r2SCAN+D4 predicts that Cd3MgS2Se2 (R3m) has a calculated widest gap near the Fermi level of 1.389 eV and a calculated gap between filled and empty levels of 1.389 eV.
hybrid DFT (HSE06) gives Al7As2Sb5 (Cm) a calculated widest gap near the Fermi level of 1.020 eV and a calculated gap between filled and empty levels of 1.020 eV.
evGW0@PBEsol predicts that CoTaGe (F-43m) has a calculated widest gap near the Fermi level of 1.350 eV and a calculated gap between filled and empty levels of 1.350 eV.
vdW-DF-cx predicts that the neutral sulfur vacancy (next to 4 Cd) in Zn3Cd3S2Se4 (P3m1) (calculated in a cell of 48 atoms) has a calculated widest gap near the Fermi level of 0.930 eV and a calculated gap between filled and empty levels of 0.930 eV.
r2SCAN+D4 gives substitutional arsenic on the oxygen site in ringwoodite (Mg2SiO4) (1 out of 16) a calculated widest gap near the Fermi level of 1.191 eV and a calculated gap between filled and empty levels of 0.000 eV. Experiment gives undoped Mg2SiO4 (forsterite, Pnma) a band gap of 8.4 eV (single crystal).
OFR2 gives Ga2In2SSe3 (P3m1) a calculated widest gap near the Fermi level of 0.824 eV and a calculated gap between filled and empty levels of 0.824 eV.
LC-ωPBE gives Cd2KRbAs2 (P4mm) a calculated widest gap near the Fermi level of 4.872 eV and a calculated gap between filled and empty levels of 4.872 eV.
r2SCAN+D3(BJ)-ATM predicts that the neutral aluminum vacancy (site 3 of 3) in Al6P5Sb (C2) (calculated in a cell of 36 atoms) has a calculated widest gap near the Fermi level of 0.889 eV and a calculated gap between filled and empty levels of 0.000 eV.
HSE06+D3(BJ) gives substitutional arsenic on the molybdenum site in 3R-MoS2 (R3m) (1 out of 16) a calculated widest gap near the Fermi level of 0.759 eV and a calculated gap between filled and empty levels of 0.000 eV.
DD-r2SCANH gives ZrCuSiAs-type LaZnAsO (P4/nmm) a calculated widest gap near the Fermi level of 1.532 eV and a calculated gap between filled and empty levels of 1.532 eV. In the lab, LaZnAsO (P4/nmm) shows a band gap of 1.5 eV (tetragonal ZrCuSiAs-type, quoted from earlier work).
hybrid DFT (HSE06) gives substitutional gallium on the zinc site (site 2 of 4) in Zn4HgCd3Te8 (R3m) (1 out of 12) (remark: doubtful: a hybrid seldom loses a moment, so this one has probably kept a false state from its start) a calculated widest gap near the Fermi level of 0.767 eV, a calculated gap between filled and empty levels of 0.000 eV, a net spin moment of the cell of 0.000 μB and a largest spin moment on one atom of 0.000 μB.
hybrid DFT (HSE06) gives BiSn2Sb3Te8 (Cm) a calculated widest gap near the Fermi level of 0.591 eV and a calculated gap between filled and empty levels of 0.591 eV.